Computed values

Crystal  Symmetry  System  Functional  Volume per atom [Å^3/atom]  experiment
niobium gallium carbide (Nb2GaC)  R3m, rhombohedral  -  r2SCAN meta-GGA  14.4  -
cubic FeBaO3  Pm-3m, cubic  (111) plane strained biaxially by +1.2%  HISS  12.4  unstrained FeBaO3 (R3m): volume = 13.08 Å³/atom (293 K, diffraction)
PbSi2CGe2  P3m1  +3% biaxial strain in the (11-20) plane  PBEsol+D3(BJ)  20.9  -
wurtzite GaN  P63mc  +2.4% uniaxial strain along [11-20]  DFT (PBEsol)  11.5  unstrained GaN (P63mc): volume = 11.52 Å³/atom (diffraction)
HfTi3Ta4Ge4  I4mm  -  DFT (PBEsol)  17.0  -
Si3CSn2  Imm2, orthorhombic  -  r2SCAN meta-GGA  20.7  -
Bi2Ti4Sb5As  Amm2, orthorhombic  -  r2SCAN+D3(BJ)-ATM  21.4  -
GaSb3Se4Te2  R3m  +1.6% biaxial strain in the (0001) plane  rVV10  28.9  -
Zr2Mg  C2/m, monoclinic  -  DFT (PBEsol)  22.7  -
AuSr2  Pnnm, orthorhombic  (010) plane strained biaxially by +1.2%  HSE06 hybrid DFT  43.2  -
Cd4PbSe5  Imm2, orthorhombic  -  DFT (PBEsol)  30.0  -
Mg2STe  P3m1, trigonal  (0001) plane strained biaxially by +0.75%  PET-OMAD-S (machine-learned potential)  27.7  -
HgSnCs2Br6  R-3, rhombohedral  (0001) plane strained biaxially by +1.2%  HSE06 hybrid DFT  37.8  -
Bi2BaO4  C2/m, monoclinic  under 4.5 GPa pressure  rVV10  17.7  -
SrNiGeZn2  Cmcm, orthorhombic  -  r2SCAN meta-GGA  18.7  -
strontium aluminate (SrAl2O4)  C2, monoclinic  -  MS-B86bl  14.3  SrAl2O4 (P21): volume = 13.71 Å³/atom (diffraction)